TASK gives cubic AgLiS (F-43m) a theoretical lowest direct bandgap of 1.771 eV. Measurements on BN (hexagonal (layered), P63/mmc) find a smallest direct gap of 6.42 eV (film, 300 K, photocurrent excitation spectroscopy). DFT-HSE06 gives h-BN (shear strain of +3% between the [11-20] and [1-100] directions) a theoretical lowest direct bandgap of 5.936 eV. DD-r2SCANH predicts that tetragonal BeCN2 (I-4m2) ((001) biaxial strain, ε = +3%) has a theoretical lowest direct bandgap of 6.668 eV. Experiment gives CdCsCl3 (hexagonal perovskite, P63/mmc) an optical gap of 5.13 eV (nanostructure, diffuse reflectance UV-vis). r2SCAN+SOC gives hexagonal CdCsCl3 (P63/mmc) (in the unit cell of FrCdCl3) a theoretical lowest direct bandgap of 4.383 eV. SCAN predicts that trigonal Ag2NaKSe2 (P-3m1) has a theoretical lowest direct bandgap of 0.302 eV. DFT-PBEsol gives orthorhombic Al3B2Sb5 (Imm2) (remark: doubtful: the gap is so narrow that the bands may be crossed or inverted) a theoretical lowest direct bandgap of 0.185 eV. DFT-r2SCAN gives sulvanite NbCu3Te4 (P-43m) a theoretical lowest direct bandgap of 1.568 eV. MN15-L gives trigonal AlInPAs (P3m1) a theoretical lowest direct bandgap of 1.978 eV. M11-L gives cubic AlCa2AsO6 (Fm-3m) (in the unit cell of Sr2AlAsO6) a theoretical lowest direct bandgap of 1.876 eV. Measurements on unstrained Ag3PS4 (Pmn21) find a band gap of 2.43 eV (powder, diffuse reflectance). DFT-HSE06 predicts that Ag3PS4 (Pmn21) (+1.5% biaxial strain in the (001) plane, other dimensions held) has a theoretical lowest direct bandgap of 2.158 eV, an E_strain of 3.132 meV per atom and an average in-plane stress (tensile positive) of 1.468 GPa. DD-r2SCANH predicts that tetragonal Ga3P2As (I-4m2) has a theoretical lowest direct bandgap of 2.188 eV. DFT-HSE06 predicts that rhombohedral PbGeS2 (R-3m) has a theoretical lowest direct bandgap of 0.473 eV.